Compound; Space group; System; observed; Functional; Remark; Result
tantalum hafnium molybdenum phosphide Ta2HfMoP4; P3m1; -; -; DFT-HSE06; -; heat of formation -1.04 eV/atom
silver zirconium chloride Ag2ZrCl6; R-3; (0001) biaxial strain, ε = -1%; -; r2SCAN+D3(BJ); without LO-TO splitting; highest Γ-point phonon frequency 329 cm^-1
yttrium aluminum sulfide YAl2S3; P-3m1; -; -; DFT-r2SCAN; -; heat of formation -1.08 eV/atom
KNaAg2C4N4; P2/m; at 8 GPa; -; DFT-PBEsol; -; cell volume per atom 13.9 Å3/atom
Cs4Na2Li2TeSe3; Fmm2; at 6 GPa; -; DFT-HSE06; -; lowest zone-center optical phonon frequency (negative if imaginary) 52.89 cm^-1
intermetallic SrZn2Ga3; P6/mmm; -; -; DFT-PBEsol; without LO-TO splitting; highest Γ-point phonon frequency 217 cm^-1
strontium calcium fluoride Sr3CaF8; I4/mmm; -; -; DFT-r2SCAN; -; heat of formation -4.23 eV/atom
YGaCO; R-3m; -; -; SOGGA; -; harmonic mean of the directional hole effective masses 0.291 m0
magnesium cadmium sulfide Mg2Cd3S5; I-4m2; -; -; DFT (LDA); -; calculated bandgap 1.72 eV
Bi3O4Cl; P4/mmm; with the lattice vectors of Bi3O4Br; -; DFT-r2SCAN; without LO-TO splitting; highest Γ-point phonon frequency 500 cm^-1
A15 niobium-germanium; -; ε_[001] = +1.5%, uniaxial; -; HISS+SOC; -; DOS within ~0.2 eV of E_F 0.799 states/eV per atom
PtBr2ClI; C2/m; -; -; rVV10; -; bulk modulus 29 GPa
intermetallic V5Ir; Cmmm; -; -; DFT-HSE06; -; lowest zone-center optical phonon frequency (negative if imaginary) 151.5 cm^-1
Eu2FeH6; Fm-3m; +0.5% biaxial strain in the (001) plane; -; DFT-HSE06; -; net spin moment 1.56 μB/atom
beryllium mercury zinc selenide Be2HgZnSe4; Cm; -; -; DFT-r2SCAN; -; "a-axis length 13.15 Å; b-axis length 3.892 Å; lattice parameter c 6.785 Å; D_calc 5.821 g/cm3; mean NN distance 2.311 Å; β (conventional cell) 99.72 °"
thorium osmium hydride ThOsH6; R-3m; at 4 GPa; -; DFT-HSE06; without LO-TO splitting; highest Γ-point phonon frequency 2151 cm^-1
Co4PtNi; P6/mmm; at 6 GPa; -; DFT-PBEsol; -; "DOS within ~0.2 eV of E_F 1.054 states/eV per atom; spin polarization near the Fermi level -74.34 %; maximum local spin moment 1.758 μ_B"
intermetallic FePt2Ni; Cmmm; -; -; DFT-HSE06; -; net spin moment 1.41 μB/atom
Cd4BeS4Se; R3m; -; -; DFT-r2SCAN; -; cell volume per atom 23.8 Å3/atom
La3Au3Sb2AsH3; R3; -; -; DFT-HSE06; -; "D_calc 9.132 g/cm3; mean NN distance 2.203 Å; a-axis length 7.770 Å; lattice parameter c 13.87 Å; avg. distance from As to its 3 NNs 2.570 Å; avg. distance from Sb to its 3 NNs 2.751 Å"
intermetallic WRu4Al3; Pmmm; -; -; DFT (LDA); -; cell volume per atom 13.4 Å3/atom
PbSiO4; Cmmm; -; -; DFT-PBEsol; -; bulk modulus 199 GPa
α-cristobalite SiO2; P41212; +1% uniaxial strain along [001]; unstrained SiO2 (P41212): highest zone-centre phonon 1196 cm⁻¹ (powder, infrared spectroscopy); DFT-PBEsol; without LO-TO splitting; highest Γ-point phonon frequency 1182 cm^-1
Be2Zn3S4Se; I-4m2; -; -; DFT-r2SCAN; -; "lowest zone-center optical phonon frequency (negative if imaginary) 73.97 cm^-1; Tr(κ_L)/3 at 300 K 22.68 W/(m·K); κ_L perpendicular to c at 300 K 26.35 W/(m·K); directionally averaged lattice thermal conductivity at 300 K without isotope scattering 24.52 W/(m·K)"
TiHfGe; P4/nmm; -; -; MS0; -; cell volume per atom 17.9 Å3/atom
Na2ZnSiSe4; I-4; -; -; DFT-r2SCAN; -; "a-axis length 6.621 Å; lattice parameter c 9.350 Å; D_calc 3.689 g/cm3; mean NN distance 2.460 Å"
ZrTiS3Se; Cm; -; -; HSE06+D3(BJ); -; calculated bandgap 0.47 eV
SbAsTe2Se; Cm; -; -; rVV10; -; calculated bandgap 0.25 eV
hafnium tin oxide HfSn3O8; P2; -; -; DFT-PBEsol; -; cell volume per atom 12.0 Å3/atom
CrGe; P213; +1.5% biaxial strain in the (001) plane, other dimensions held; -; HISS; doubtful; "strain-induced change in total energy 2.899 meV atom⁻¹; average of the two in-plane principal stresses (tension taken as positive) 1.845 GPa"
Sc3Ru2Cu; Cmmm; -; -; DFT-PBEsol; -; cell volume per atom 16.0 Å3/atom
Tl2TeS4; I4/m; -; -; mBJ; doubtful; harmonic mean of the directional hole effective masses 2.340 m0